{"formula": "rock-salt CdS", "sg": "Fm-3m", "case": "+1% uniaxial strain along [111]", "xc": "PBEsol+D3", "cell volume per atom [Å³/atom]": 19, "measured": "unstrained CdS (F-43m): volume = 24.81 Å³/atom (diffraction)"}
{"formula": "tetragonal NbPtSi2", "sg": "P4/nmm", "xc": "DFT-r2SCAN", "cell volume per atom [Å³/atom]": 15}
{"formula": "cubic VMnSi2", "sg": "F-43m", "xc": "MACE-MPA-0 (machine-learned potential)", "cell volume per atom [Å³/atom]": 12}
{"formula": "cubic HgPt3Al8", "sg": "Pm-3m", "xc": "DFT-HSE06", "cell volume per atom [Å³/atom]": 18}
{"formula": "2H-gallium monophosphide", "case": "-2.25% isotropic strain within the (11-20) plane", "xc": "GFN1-xTB (tight binding)", "cell volume per atom [Å³/atom]": 22, "measured": "unstrained GaP (F-43m): volume = 20.24 Å³/atom (diffraction)"}
{"formula": "CuGeTe", "sg": "Pmn21", "xc": "DFT-HSE06", "cell volume per atom [Å³/atom]": 21}
{"formula": "cubic V2MoCr", "sg": "Fm-3m", "case": "ε_[110] = +0.75%, uniaxial", "xc": "DFT-HSE06", "cell volume per atom [Å³/atom]": 13}
{"formula": "triclinic Ag4Zn2Si2Se7S", "sg": "P1", "xc": "DFT-PBEsol", "cell volume per atom [Å³/atom]": 23}
{"formula": "tetragonal LiIn5", "sg": "P4/mmm", "xc": "MS-B86bl", "cell volume per atom [Å³/atom]": 24}
{"formula": "β-zirconium monosilicide", "xc": "HSE12s", "cell volume per atom [Å³/atom]": 17, "measured": "volume = 17.49 Å³/atom (diffraction)"}
{"formula": "calcium titanate-type magnesium aluminium oxide", "case": "ε_[001] = +0.5%, uniaxial", "xc": "rigid-ion Morse (force field)", "cell volume per atom [Å³/atom]": 9, "measured": "unstrained MgAl2O4 (Fd-3m): volume = 9.87 Å³/atom (diffraction)"}
{"formula": "WMoC", "sg": "P-3m1", "xc": "DFT-PBEsol", "cell volume per atom [Å³/atom]": 12}
{"formula": "orthorhombic GaAlB2P4", "sg": "Amm2", "xc": "vdW-DF2", "cell volume per atom [Å³/atom]": 17}
{"formula": "Ti2S", "sg": "P63/mmc", "xc": "SCAN", "cell volume per atom [Å³/atom]": 16, "measured": "Ti2S (Pnnm): volume = 14.72 Å³/atom (diffraction)"}
{"formula": "rhombohedral Al5P3Sb2", "sg": "R3m", "case": "-4.5% isotropic strain within the (10-10) plane", "xc": "HISS+SOC", "cell volume per atom [Å³/atom]": 22}
{"formula": "tetragonal NaRbAu2", "sg": "P4/mmm", "xc": "DFT-PBEsol", "cell volume per atom [Å³/atom]": 26}
{"formula": "trigonal Sc3As2S", "sg": "P-3m1", "xc": "PET-OMAD-S (machine-learned potential)", "cell volume per atom [Å³/atom]": 19}
{"formula": "monoclinic Sr2PdPtBi2", "sg": "Pc", "xc": "DFT-HSE06", "cell volume per atom [Å³/atom]": 29}
{"formula": "MoPt2-type WPt2", "xc": "LAK", "cell volume per atom [Å³/atom]": 16}
{"formula": "monoclinic Pb3Sn3SeS5", "sg": "Cm", "xc": "rVV10", "cell volume per atom [Å³/atom]": 28}
{"formula": "Ta5Ni", "sg": "C2/m", "xc": "r²SCAN+rVV10", "cell volume per atom [Å³/atom]": 17}
{"formula": "monoclinic Mo2S2SeTe", "sg": "Cm", "case": "+2% isotropic strain within the (100) plane", "xc": "rVV10", "cell volume per atom [Å³/atom]": 22}
{"formula": "In2AlGaN3Sb", "sg": "Cm", "xc": "DFT-r2SCAN", "cell volume per atom [Å³/atom]": 18}
{"formula": "orthorhombic CrIn2SbO8", "sg": "Cmmm", "xc": "SevenNet-0 (machine-learned potential)", "cell volume per atom [Å³/atom]": 12}